At the r2SCAN level, a Zr4RhGe(100) slab in I422 (slab thickness = 13.1 Å) shows a work function of 3.2 eV.
At the r2SCAN+D3(BJ) level, a Rh2Cu5(100) slab in C2/c (slab thickness = 11.4 Å) shows a work function of 4.5 eV.
At the PBEsol level, a TiTaZnC(11-20) slab in R3m (slab thickness = 4.6 Å) shows a work function of 3.7 eV.
According to PBEsol, a (110) film of Ba2Pt3 (~7 Å thick, outermost Pt replaced by Ag) has a work function of 2.9 eV.
According to PBEsol, an YAl(110) slab in Pm-3m (slab thickness = 7.6 Å) has a work function of 3.7 eV.
According to HSE06, a BaVNiP2(100) slab in I-4m2 (slab thickness = 5.8 Å) (remark: doubtful: the cells may differ in a second way, such as a distortion that only some of them made, so their differences needn't come from the stated change) has a work function of 3.5 eV.
According to HSE06, an Ag4Sn(101) slab in I4/m (slab thickness = 7.1 Å) has a work function of 4.3 eV.
At the r2SCAN+SOC level, the (311) surface of L12 TiPt3 in Pm-3m (3.5 Å film) shows a work function of 4.7 eV. Measurements on TiPt3 (Pm-3m) find a work function of 5.02 eV (single crystal, (111) face, ultraviolet photoelectron spectroscopy).
According to LDA, the (110) surface of MnAuCuAl in F-43m (6.5 Å film) has a work function of 4.7 eV.
At the r2SCAN level, a LaCuRhGe2(100) slab in I-4m2 (slab thickness = 6.3 Å) shows a work function of 3.7 eV.
According to r2SCAN, the (10-10) surface of Zr6PdTe2 in P-62m (6.7 Å film) has a work function of 3.7 eV.
At the r2SCAN level, a Nb5Pd4As4(110) slab in I4/m (slab thickness = 14.8 Å) shows a work function of 4.1 eV.
At the HSE06 level, a CaMgLa2(110) slab in P4/mmm (slab thickness = 5.7 Å) shows a work function of 3.0 eV.
At the r2SCAN level, a HfCo6Zn5(010) slab in Cmmm (slab thickness = 12.2 Å) (remark: doubtful: the cells may be in different spin or electronic states, so their differences needn't come from the stated change) shows a work function of 4.7 eV.
At the PBEsol level, an Y2FeGa6(111) slab in Fm-3m (slab thickness = 9.9 Å) shows a work function of 4.3 eV.
At the PBEsol level, a (110) film of Sc2NiAl (roughly 9 angstroms thick) shows a work function of 3.8 eV.